Mg₂ZrGeO₆ in Pmm2
functional: MACE-MPA-0+D3(BJ) (machine-learned potential)
remark: without LO-TO splitting
highest-frequency Γ mode without LO–TO splitting: 738 cm-1

InGaPSb in Pm, (001) in-plane biaxial strain of -0.75%
functional: SevenNet-0 (machine-learned potential)
ΔE vs. the undeformed cell: 0.686 meV atom⁻¹
mean biaxial stress (tension positive): -0.518 GPa

Ti2IrPtSi4 in Pm, +0.5% uniaxial strain along [010]
functional: PBE
volume: 14.7 Å^3/atom

InGa₂P₃ in P3m1
functional: PBE
remark: doubtful: it includes the strain energy of another functional's geometry
heat of formation: -0.31 eV per atom

ordered Hf₀.₅Zr₀.₅O₂ in R3̄m
functional: PBE
heat of formation: -3.46 eV per atom

zinc blende cadmium telluride in F4̄3m
functional: GLLB-SC
electron effective mass: 0.09 m0
expt.: electron mass 0.11 m_e (density-of-states)

GaSb3SeTe5 in Pm
functional: PBE+D3(BJ)
remark: doubtful: the cells may differ in a second way, such as a distortion that only some of them made, so their differences needn't come from the stated change
average nearest-neighbor distance ⟨d_NN⟩: 2.875 Å
average distance from the Ga site to its 6 nearest neighbors: 2.942 Å

Hf3TiSe8, sheet, +0.5% uniaxial strain in its plane, at right angles to a shortest lattice vector
functional: PET-OMat-S (machine-learned potential)
ΔE vs. the undeformed cell: 0.220 meV atom⁻¹
2D uniaxial stress σ (positive in tension): 0.328 N/m

c-boron nitride
functional: AM05
average ε_∞: 4.623
expt.: electronic permittivity 4.5 (cubic, 300 K)

GaScO3 in P3m1, on the lattice of AlScO3
functional: PBE+D3(BJ)
average nearest-neighbor distance ⟨d_NN⟩: 1.908 Å
average distance from the Ga site to its 4 nearest neighbors: 1.861 Å

Sc2InAl2N5 in C2/m
functional: PBEsol
calculated bandgap energy: 1.71 eV

FeNi in R3̄m
functional: PBEsol
DOS near E_F (about ±0.2 eV): 0.918 states/eV per atom
mean Fermi speed: 3.473 10⁵ m/s
spin polarisation of the electronic states near the Fermi level: -44.60 %
maximum atom-resolved spin moment: 2.379 μB
total energy with respect to the CsCl structure type: -95.03 meV atom⁻¹
expt.: Fe0.5Ni0.5 (alloy, Fm-3m): ordered moment 2.6 μB (for Fe, neutron diffraction and magnetometry)

In₃Ga₃P₂As₄ in Cm
functional: optB88-vdW
calculated bandgap energy: 0.00 eV

Ag3FeNi2O6 in C2/m
functional: PBE+U
lattice parameter a: 16.24 Å
lattice parameter b: 3.005 Å
unit cell dimension c: 6.067 Å
lattice parameter β (conventional cell): 111.4 deg

In2PAs in Pm
functional: MS2
calculated E_g^dir: 0.442 eV

α-hafnium
functional: PBEsol
lattice parameter a: 3.157 Å
unit cell dimension c: 4.993 Å
mass density: 13.76 g/cm^3
average nearest-neighbor distance ⟨d_NN⟩: 3.091 Å
expt.: a = 3.2, c = 5.06 Å (hexagonal), density 13.3 g/cm³ (hcp, 298 K)

Ba₂VNbO₆ in P4/mmm, uniaxial strain ∥ [001]: -1.5%
functional: MACE-MPA-0 (machine-learned potential)
volume: 13.9 Å^3/atom

Y₃AlN₄ in Cm
functional: PBE
calculated E_g^dir: 1.834 eV

ordered Cd₀.₅Zn₀.₅Se in P3m1
functional: PET-OMAD-S+D3(BJ) (machine-learned potential)
remark: without LO-TO splitting
highest-frequency Γ mode without LO–TO splitting: 220 cm-1

AlB₂P₃ in Cmcm, at p = 8 GPa
functional: LDA
calculated bandgap energy: 0.00 eV

silver chromium disulfide in R3m
functional: PET-OMat-S (machine-learned potential)
C44: 19.58 GPa
Poisson's ratio ν_H in the Hill approximation: 0.331
v_L (polycrystal): 4.699 km/s
polycrystalline shear wave velocity: 2.360 km/s
Debye temperature from elastic wave velocities: 297.9 K

Sn₅C₃ in R3m, at p = 2 GPa
functional: PBEsol
DOS near E_F (about ±0.2 eV): 0.342 states/eV per atom

1T-PtSe2 in P-3m1, -1% uniaxial strain along [0001]
functional: PBE+D3(BJ)
DOS near E_F (about ±0.2 eV): 0.239 states/eV per atom
mean Fermi speed: 4.852 10⁵ m/s
ΔE vs. the undeformed cell: 0.352 meV atom⁻¹
applied uniaxial stress (σ > 0 for tension): -0.493 GPa

zinc silicon phosphide in I4̄2d, lattice fixed to that of ZnGeP₂
functional: PBE
B_0: 64 GPa
expt.: unstrained ZnSiP2 (I-42d): bulk modulus 97.5 GPa (powder)